Q: What does DFT-HSE06 give for NbLi6PS8 (#6)?
A: The computed E_g^dir is 3.48 eV.

Task: estimate the DFT-HSE06 result for LiAs3Se5 (#2).
Answer: computed E_g^dir 0.71 eV

Q: What does DFT-HSE06 give for NiAg2Cl6 (#12)?
A: The computed E_g^dir is 0.58 eV.

Task: estimate the DFT-HSE06 result for MnSr2IF5 (#71).
Answer: computed E_g^dir 5.42 eV and crystallographic density D_x 4.67 g/cm³

Q: What does HSE06+D3 give for B3SeS4 (#11)?
A: The computed E_g^dir is 2.24 eV, the crystallographic density D_x is 2.36 g/cm³ and the energy relative to competing phases is 33 meV atom⁻¹.

Q: What does DFT-HSE06 give for PtCs2Cl2F4 (#139)?
A: The computed E_g^dir is 3.46 eV.

Task: estimate the DFT-HSE06 result for Al2NaOF5 (#123).
Answer: computed E_g^dir 7.44 eV

Q: What does DFT-HSE06 give for TiCa2GeO6 (#14)?
A: The computed E_g^dir is 4.92 eV, the crystallographic density D_x is 4.61 g/cm³ and the energy relative to competing phases is 33 meV atom⁻¹.

Task: estimate the DFT-PBEsol result for LuLiOF2 (#57).
Answer: computed E_g^dir 4.91 eV

Q: What does DFT-HSE06 give for RbSbAsF7 (#1)?
A: The computed E_g^dir is 5.84 eV.

Q: What does DFT-HSE06 give for silver trifluoride (AgF3) (#167)?
A: The computed E_g^dir is 2.38 eV and the crystallographic density D_x is 4.48 g/cm³.

Q: What does DFT-HSE06 give for VCuBaSe4 (#82)?
A: The computed E_g^dir is 1.89 eV.

Task: estimate the DFT-HSE06 result for Cu3K3As2 (#166).
Answer: computed E_g^dir 2.06 eV

Task: estimate the r²SCAN0 result for LiMgF3 (R-3c).
Answer: computed E_g^dir 11.24 eV, crystallographic density D_x 2.94 g/cm³ and energy relative to competing phases 34 meV atom⁻¹

Q: What does DFT-PBE give for HfCs2Te3 (#12)?
A: The computed E_g^dir is 1.04 eV.

Task: estimate the DFT-HSE06 result for Al2Ga3As5 (#8).
Answer: computed E_g^dir 1.92 eV
When Al0.40Ga0.60As (alloy, F-43m) is measured, the band gap is 1.92 eV (film, 296 K, band-edge photoluminescence peak energy, composition by AES).

Q: What does r²SCAN+rVV10 give for LiLa2RuO6 (R-3)?
A: The computed E_g^dir is 1.29 eV.

Task: estimate the DFT-r2SCAN result for Mo2S3O12 (#148).
Answer: computed E_g^dir 2.72 eV

Task: estimate the DFT-HSE06 result for Cu2CsI3 (#63).
Answer: computed E_g^dir 3.21 eV

Task: estimate the DFT-HSE06 result for TcVF6 (#148).
Answer: computed E_g^dir 1.77 eV and crystallographic density D_x 3.68 g/cm³

Q: What does DFT-HSE06 give for Rb2HgF4 (I4/mmm)?
A: The computed E_g^dir is 5.22 eV.

Task: estimate the DFT-HSE06 result for Au2RbAs (#141).
Answer: computed E_g^dir 1.10 eV

Q: What does DFT-HSE06 give for Pb2Hg3CrO8 (P21/c)?
A: The computed E_g^dir is 2.73 eV.

Q: What does DFT-HSE06 give for thallium lead iodide (TlPbI3) (#63)?
A: The computed E_g^dir is 2.86 eV.
Measurements on it find a band gap of 2.25 eV (single crystal).